1. cuprite cuprous oxide, under an applied pressure of 20 GPa: DFT-PBEsol (remark: doubtful) ε(0) 16.1; vs observed: Cu2O (Pn-3m) at ambient pressure: static permittivity = 7.5 (roughly)
2. MgZn2SSe2 (I-4m2): DFT-PBEsol ε(0) 8.9